Calculations on Be4TlAs3 (P4/mmm, tetragonal) with r2SCAN meta-GGA yield a theoretical band gap of 0.00 eV.
Calculations on TiSnOF4 (P4, tetragonal) with HSE06 hybrid DFT yield a theoretical band gap of 4.63 eV.
Calculations on HfSeS (P3m1, trigonal) with HSE06 hybrid DFT yield a theoretical band gap of 1.43 eV.
With r2SCAN meta-GGA, we obtain for SrYRh4 (F-43m, cubic) a theoretical band gap of 0.00 eV.
With HSE06 hybrid DFT, we obtain for phosgenite (Pb2(CO3)Cl2) a theoretical band gap of 4.31 eV.
Calculations on ordered CaMgGe0.5Si0.5 (P4mm, tetragonal) with HSE06 hybrid DFT yield a theoretical band gap of 0.50 eV.
With HSE06 hybrid DFT, we obtain for Lu2ZnO2I4 (P-4m2, tetragonal) a theoretical band gap of 3.65 eV.
Calculations on orthorhombic perovskite PrGaO3 with r2SCAN meta-GGA (remark: 4f levels left out) yield a theoretical band gap of 4.42 eV.
Calculations on K2Be2TeS4 (C2/m) with HSE06 with spin-orbit coupling yield a theoretical band gap of 2.51 eV.
Calculations on RbTaO2(OH)2 (Pnma, orthorhombic) with GW (G0W0 from r²SCAN) yield a theoretical band gap of 5.18 eV.
Calculations on Pb2WO5 (Cc, monoclinic) with DFT (PBEsol) yield a theoretical band gap of 2.40 eV. Measurements on Pb2WO5 (C2/m) find a band gap of 3.9 eV (powder, UV/Vis reflectance absorption edge).
Calculations on Pb2HgBr6 (R-3) with HSE06 hybrid DFT yield a theoretical band gap of 3.23 eV.
With HSE06 hybrid DFT, we obtain for rocksaline MgWN2 a theoretical band gap of 1.59 eV.
Calculations on LaHTe (P4/nmm, tetragonal) with HSE06 hybrid DFT yield a theoretical band gap of 0.55 eV.
With r²SCAN+rVV10, we obtain for Y4HgCl12 (C2/m) a theoretical band gap of 1.94 eV.
With r²SCAN+rVV10, we obtain for ScNb2Al (Fm-3m, cubic) a theoretical band gap of 0.00 eV.
With evGW0, we obtain for Li2CdBr4 (I-42m, tetragonal) a theoretical band gap of 6.28 eV.
Calculations on KNb(BO3)2 (R-3) with HSE06 hybrid DFT yield a theoretical band gap of 4.33 eV.
With HSE06 hybrid DFT, we obtain for KTlTe2 (R-3m, rhombohedral) a theoretical band gap of 0.14 eV.
Calculations on GePS (Cmcm, orthorhombic) with HSE06 hybrid DFT yield a theoretical band gap of 1.33 eV.
Calculations on SrHf(BO3)2 (R-3, rhombohedral) with r2SCAN meta-GGA yield a theoretical band gap of 5.87 eV.
With r²SCAN+rVV10, we obtain for Ag2Cd5In4Se12 (P21) a theoretical band gap of 0.97 eV.
Calculations on InAlWO6 (P42nm, tetragonal) with HSE06 hybrid DFT yield a theoretical band gap of 3.35 eV.
With r2SCAN meta-GGA, we obtain for CaPtGa2 (Cmcm, orthorhombic) a theoretical band gap of 0.00 eV.